Calculated properties

When Pb3Se2Te in P-3m1 is calculated with PW91, the computed band gap is 0.53 eV. We ran HSE06@PBE on InS in R3m and found that its computed band gap is 1.34 eV. In the lab, InS (Pnnm) shows a band gap of 1.9 eV (single crystal, 300 K, optical measurements). We ran PBEsol on GaP in Pa$\bar{3}$ and found that its computed band gap is 0.21 eV. In experiments on GaP (zinc blende, F-43m), the band gap is 2.26 eV (indirect). When ordered Ge$_{0.625}$Si$_{0.375}$ in P3m1 (external pressure of 2 GPa) is calculated with PBE, the computed band gap is 0.39 eV.